Calculated properties

monoclinic TaNi3 / PBE0 / net magnetic moment μ: 0.0 μB/atom
NaV2O4 in C2/c / r2SCAN+rVV10 / cell volume per atom: 12 A^3/atom [measured: volume = 11.58 Å³/atom (293 K, diffraction)]
LiIn in Fd-3m / r2SCANh / cell volume per atom: 20 A^3/atom [measured: volume = 19.53 Å³/atom (diffraction)]
K4Ge(P2S6)2 in C2/c / revPBE (remark: it relaxed far from the starting structure) / cell volume per atom: 34 A^3/atom [measured: volume = 25.91 Å³/atom (293 K, diffraction)]
hausmannite (trimanganese tetroxide) / BLYP / highest phonon frequency as q → 0 including the nonanalytic term: 608 cm-1
h-YMO in P6_3cm / r2SCAN0 / cell volume per atom: 12 A^3/atom [measured: volume = 12.41 Å³/atom (293 K, diffraction)]
tetragonal thallium monoselenide / PBE+D3 / vL: 2.33 km/s / shear sound velocity: 1.29 km/s / Debye characteristic temperature: 139 K [measured: Debye temperature = 180 K (tetragonal)]
rock-salt yttrium monosulfide / r2SCAN0 / K0: 105 GPa [measured: bulk modulus = 96.95 GPa]
C14 TiCr2 in P63/mmc / vdW-DF2 / isotropic shear modulus: 58.7 GPa / aggregate Young's modulus: 159 GPa / isotropic transverse contraction ratio: 0.353 / elastic constant C11: 277 GPa / elastic constant C12: 131 GPa / elastic constant C13: 136 GPa
CsPbI2Br in Pnma / GGA-PBEsol / formation energy: -1.1 eV/atom
cadmium chromium selenide spinel / HSE06+D3 (remark: D3 may have made this false) / cell length a: 10.636 angstrom [measured: a = 10.755 Å (spinel)]
Cr2N in P-31m / SCAN / cell length a: 4.828 angstrom / unit cell dimension c: 4.516 angstrom [measured: a = 4.752, c = 4.429 Å]
EuTiO3 in Pm-3m / HSEsol / calculated Eg^dir: 0.54 eV
holmium mononitride in Fm-3m / r2SCAN0 / cell length a: 4.839 angstrom [measured: a = 4.874 Å (NaCl type)]
strontium indate in Pnma / HSE06+D3 / calculated bandgap energy: 3.7 eV [measured: band gap = 3.6 eV (tunnel structure)]
STGS in P321 / r2SCANh (remark: of the electrons alone, at long wavelengths) / index of refraction: 1.77 / birefringence Δn: 0.0525
α-phosphorus sesquisulfide / PET-MAD (a learned potential that was trained on r2SCAN), at its own relaxed structure and not DFT's / cell volume per atom: 27 A^3/atom [measured: volume = 24.29 Å³/atom (diffraction)]
C14 ScMn2 in P63/mmc / r2SCAN+D3 / cell volume per atom: 16 A^3/atom
cubic perovskite rubidium cobalt fluoride / rVV10 / cell length a: 4.149 angstrom [measured: a = 4.13 Å]
Li2Mo2O5(SeO3)2 in Pmn2_1 / r²SCAN / cohesive energy: 4.69 eV/atom
NdGaO3 in Pnma / r²SCAN (remark: the highest of several in any direction) / zone-center LO phonon frequency: 649 cm-1
rutile NiF2 in P42/mnm / HSEsol / elastic constant C33: 236 GPa / elastic constant C44: 47.3 GPa / elastic constant C66: 108 GPa [measured: C33 = 220.8 GPa (300 K, ultrasonic pulse superposition), C44 = 46.5 GPa (300 K, ultrasonic pulse superposition), C66 = 99.4 GPa (300 K, ultrasonic pulse superposition)]
Bi2MnTe4 in R-3m / vdW-DF-cx / elastic constant C33: 46.5 GPa / elastic constant C44: 27.4 GPa / elastic constant C66: 23.5 GPa
B1 rubidium chloride / revPBE+D3 / K0: 14 GPa [measured: bulk modulus = 15.6 GPa (ultrasonic)]